DFT results

crystal  symmetry  case  functional  remark  result  lab value
Mo2WZrSe2Te6  Pm  at 4 gigapascals  r²SCAN+rVV10  -  density of states within about 0.4 eV of the Fermi level 0.356 states/eV per atom  -
B2 ZnMn  Pm-3m  -  SCAN  doubtful: the average over energy may be far from the value at the Fermi level itself, and can even change the other way  density of states within about 0.4 eV of the Fermi level 0.371 states/eV per atom  -
TaWO4  P-42_1m  in the WIrO4 lattice  r2SCAN meta-GGA  -  density of states within about 0.4 eV of the Fermi level 0.369 states/eV per atom  -
In5GaSbBi5  Pmm2  uniaxial ε_[010] = +2%, ε⊥ = 0  PBE+D3(BJ)  -  density of states within about 0.4 eV of the Fermi level 0.378 states/eV per atom; energy relative to the unstrained cell 2.412 meV/atom; uniaxial stress, positive in tension 1.400 GPa  -
ReThB4  Cmmm  biaxially strained by +2% in the (001) plane  DFT (PBEsol)  -  density of states within about 0.4 eV of the Fermi level 0.318 states/eV per atom; energy relative to the unstrained cell 13.80 meV/atom; mean in-plane stress, positive in tension 9.670 GPa  -
NbZrCN  P4mm  uniaxially strained by +3% along [001]  PW91  -  density of states within about 0.4 eV of the Fermi level 0.394 states/eV per atom  -
Hf3CN2  P6322  +2.4% biaxial strain in the (0001) plane  TPSS  -  density of states within about 0.4 eV of the Fermi level 0.299 states/eV per atom  -
Al12MoCrTi2  P4/mmm  uniaxially strained by +1.5% along [100]  r2SCAN meta-GGA  -  density of states within about 0.4 eV of the Fermi level 0.318 states/eV per atom; spin polarisation near the Fermi level -12.94 %; largest spin moment on one atom 2.710 μB  -
TaZr2HfN4  P3m1  biaxially strained by -1.5% in the (0001) plane  DFT (PBE)  -  density of states within about 0.4 eV of the Fermi level 0.332 states/eV per atom; energy relative to the unstrained cell 9.787 meV/atom; mean in-plane stress, positive in tension -9.096 GPa  -
ReMo2ZrS8  P3m1  -  PBE+D3(BJ)  doubtful  density of states within about 0.4 eV of the Fermi level 0.282 states/eV per atom; spin polarisation near the Fermi level 16.26 %  -
AlIn5Li6  P3m1  -  revPBE+D3(BJ)  -  density of states within about 0.4 eV of the Fermi level 0.191 states/eV per atom  -
Mo3TaS8  Imm2  biaxially strained by +4.5% in the (010) plane  r²SCAN+D3(BJ)  -  density of states within about 0.4 eV of the Fermi level 0.240 states/eV per atom; energy relative to the unstrained cell 58.88 meV/atom; mean in-plane stress, positive in tension 10.93 GPa  -
kagome LuMn6Sn6  P6/mmm  no spin  r2SCAN meta-GGA  doubtful  density of states within about 0.4 eV of the Fermi level 1.553 states/eV per atom  -
Sn5CdSe6  Cmm2  uniaxial ε_[010] = +1%, ε⊥ = 0  rVV10  -  density of states within about 0.4 eV of the Fermi level 0.176 states/eV per atom; energy relative to the unstrained cell 0.548 meV/atom; uniaxial stress, positive in tension 0.634 GPa  -
Cr4AlCuS8  F-43m  at 4 gigapascals  DFT (PBEsol)  -  density of states within about 0.4 eV of the Fermi level 0.171 states/eV per atom; spin polarisation near the Fermi level 24.93 %; largest spin moment on one atom 2.639 μB  Cr4AlCuS8 (F-43m) at ambient pressure: ordered moment 2.2 μB (for Cr, 2 K, powder neutron diffraction)
GaZnNi2  Pmm2  uniaxially strained by +1.5% along [001]  DFT (PBE)  -  density of states within about 0.4 eV of the Fermi level 0.521 states/eV per atom; energy relative to the unstrained cell -0.017 meV/atom; uniaxial stress, positive in tension 0.135 GPa  -